1. Ru-Fe compound RuFe (Pm-3m, #221), (110)-oriented surface, 4.2 Å thick: GGA-PBE magnetic moment 1.37 μB per atom
2. copper aluminum telluride CuAlTe2 (R-3m, #166): SevenNet-l3i5 (machine-learned potential) bulk modulus K 59 GPa
3. Ru-Co-Ni compound RuCoNi (P3m1, #156): GGA-PBEsol ΔE_f 0.17 eV atom⁻¹
4. gallium nitride GaN, (10-10)-oriented surface, 5.6 Å thick: HSE06@PBE calculated band gap 2.95 eV [lab value: bulk GaN (wurtzite, P63mc): band gap 3.5 eV]
5. In2SeS (R3m, #160), two-dimensional (2D) nanosheet, 4L: r²SCAN+D4 (remark: doubtful) CBM depth below vacuum 4.49 eV
6. zirconium tantalum sulfide ZrTaS4, point defect S_Ta^{0} in a sheet, 36 atoms/cell: GGA-PBEsol geometric thickness (center to center of the outermost atoms) 3.060 Å, average nearest-neighbor outward relaxation at the defect site -0.130 Å, maximum host-atom displacement Δr_max 0.161 Å
7. magnesium cadmium chloride MgCdCl4 (C2/m, #12): PBEsol+D3 volume per atom 22.6 Å3/atom
8. scandium sulfide ScS, (110)-oriented slab, ~9 Å thick, outermost Sc replaced by In: rVV10 near-Fermi-level density of states (DOS, window half-width ≈ 0.2 eV) 0.356 states/eV per atom